Calculated properties

| Compound | Space group | observed | Method | Result |
|---|---|---|---|---|
| Ba₂Cu₃O₄Cl₂ | I4/mmm | ordered moment 0.58 μB (for Cu, 5 K, neutron powder diffraction) | r²SCAN+D4 | Cu spin moment 0.63 μ_B |
| monoclinic CuO | C2/c | ordered moment 0.65 μB (for Cu) | revPBE+D3 | Cu spin moment 0.00 μ_B |
| tolbachite (cupric chloride) | - | ordered moment 0.5 μB (monoclinic layered, for Cu, 2 K, neutron powder diffraction) | PBE0 | Cu spin moment 0.65 μ_B |
| triclinic copper(II) tungstate | P1̄ | ordered moment 0.67 μB (for Cu) | r²SCAN+D4 | Cu spin moment 0.68 μ_B |
| distorted inverse spinel lithium copper vanadate | - | ordered moment 0.31 μB (orthorhombically distorted inverse spinel, single crystal, for Cu, elastic neutron diffraction) | r²SCAN+D3 | Cu spin moment 0.67 μ_B |
| haydeeite (Cu₃Mg(OH)₆Cl₂) | - | - | r²SCAN0 | Cu spin moment 0.80 μ_B |
| CuV2S4 | Fd-3m | - | B3LYP | Cu spin moment 0.10 μ_B; V spin moment 1.72 μ_B |
| copper aluminate spinel | - | - | BEEF-vdW | Cu spin moment 0.61 μ_B |
| trippkeite (copper(II) metaarsenite) | - | - | LAK | Cu spin moment 0.73 μ_B |
| BiCu3O2(SeO3)2Cl | Pmmn | - | revPBE+D3 | Cu spin moment 0.58 μ_B |